Simulation summary

When ordered W0.25Mo0.75S2 (Imm2) is calculated with GFN1-xTB (tight binding) (remark: doubtful: it relaxed to a cell whose proportions differ from the given one's by over 8%; without LO-TO splitting), the ω_max(Γ) is 429 cm-1.
We ran PBE on ordered Sc0.5Al0.5N (P3m1) (remark: without LO-TO splitting) and found that its ω_max(Γ) is 771 cm-1.
When CoAl3 (P4/mmm) is calculated with PET-OMat-S (machine-learned potential) (remark: without LO-TO splitting), the ω_max(Γ) is 297 cm-1.
We ran rev-vdW-DF2 on SnMoS2Se2 (P-6m2) (+2% equibiaxial strain in (0001)) (remark: without LO-TO splitting) and found that its ω_max(Γ) is 342 cm-1.
We ran PBE on Pb2CGe (P3m1) (remark: without LO-TO splitting) and found that its ω_max(Γ) is 556 cm-1.
We ran CHGNet 0.3.0 (machine-learned potential) on ordered In0.5Al0.5Sb (P-4m2) (remark: without LO-TO splitting) and found that its ω_max(Γ) is 214 cm-1.
When HfIn3N4 (Pm-3m) (using the HfSc3N4 cell parameters) is calculated with PBEsol (remark: without LO-TO splitting), the ω_max(Γ) is 578 cm-1.
When calcite-type NaNO3 (-3% equibiaxial strain in (0001)) is calculated with PET-MAD-S 1.6 (machine-learned potential) (remark: without LO-TO splitting), the ω_max(Γ) is 1377 cm-1. When NaNO3 (R-3c) is measured, the highest zone-centre phonon is 1384 cm⁻¹ (powder, film, micro-Raman).
We ran r2SCAN on ordered Zr0.5Ti0.5PdSn (P-4m2) (4 GPa) (remark: without LO-TO splitting) and found that its ω_max(Γ) is 237 cm-1.
When CrCl3 (R-3) (on the lattice of CrBr3) is calculated with r2SCAN+rVV10 (remark: without LO-TO splitting), the ω_max(Γ) is 346 cm-1.
When ZrPtS4 (P2/m) is calculated with rVV10 (remark: without LO-TO splitting), the ω_max(Γ) is 326 cm-1.
When a sheet of PbO (+1.5% in-plane biaxial strain) is calculated with PBEsol (remark: without LO-TO splitting), the ω_max(Γ) is 465 cm-1.
We ran SevenNet-0 (machine-learned potential) on CdZnSnO4 (Pmma) (remark: without LO-TO splitting) and found that its ω_max(Γ) is 632 cm-1.
When wurtzite LiBr is calculated with PBEsol (remark: without LO-TO splitting), the ω_max(Γ) is 337 cm-1. Experimentally, LiBr (Fm-3m) has a highest zone-centre phonon of 171 cm⁻¹ (film, 295 K, far-infrared transmission minimum).
We ran LDA on GaAl2 (P-3m1) (remark: without LO-TO splitting) and found that its ω_max(Γ) is 269 cm-1.
We ran PBE+D3(BJ) on CdZnSSe (P3m1) (remark: without LO-TO splitting) and found that its ω_max(Γ) is 278 cm-1.